First-principles data

AlNbF8 [P-1]
functional: optB86b-vdW
heat of formation: -3.4 eV atom⁻¹

Pd4Zn3Si [Im-3m]
functional: DFT (r2SCAN)
heat of formation: -0.5 eV atom⁻¹

Cs2BeAlTiO4(AsO4) [Pc, monoclinic]
functional: hybrid DFT (HSE06)
heat of formation: -2.4 eV atom⁻¹

DyPaO4 [I4_1/a, tetragonal]
functional: DFT (r2SCAN)
heat of formation: -4.0 eV atom⁻¹

Ti6Ge5 [Ibam]
functional: DFT (r2SCAN)
heat of formation: -0.7 eV atom⁻¹
lab value: formation enthalpy = -772 kJ/mol (give or take 0.052, by the third law with an estimated entropy, at 298 K, by Knudsen effusion mass spectrometry)

La9C56 [C2/m, monoclinic]
functional: DFT-PBEsol
heat of formation: -0.1 eV atom⁻¹

La2RhO4 [I4/mmm]
functional: DFT (r2SCAN)
heat of formation: -2.6 eV atom⁻¹

V3WTe2 [C2/m]
functional: DFT-PBEsol
heat of formation: -0.1 eV atom⁻¹

Ti33N38 [P4/mmm, tetragonal]
functional: DFT (r2SCAN)
heat of formation: -1.7 eV atom⁻¹

tricopper antimonide (Cu3Sb) [I-43d, cubic]
functional: DFT (r2SCAN)
heat of formation: 0.1 eV atom⁻¹
lab value: Cu3Sb (phase not stated): formation enthalpy = -2.5 kcal/mol (298 K)

Al2TeO6 [P321, trigonal]
functional: DFT (r2SCAN)
heat of formation: -2.3 eV atom⁻¹

Ra3Ba13O16 [Im-3m, cubic]
functional: DFT (r2SCAN)
heat of formation: -2.7 eV atom⁻¹

CsTh2P3 [P-3m1, trigonal]
functional: hybrid DFT (HSE06)
heat of formation: -1.3 eV atom⁻¹

NaZr4Ga2N2 [P3m1, trigonal]
functional: r²SCAN+rVV10
heat of formation: -1.1 eV atom⁻¹

Ti2WRu5B2 [P4/mbm]
functional: DFT (r2SCAN)
heat of formation: -0.6 eV atom⁻¹

GeAs2Te4 [P6_3mc, hexagonal]
functional: rev-vdW-DF2
heat of formation: 0.0 eV atom⁻¹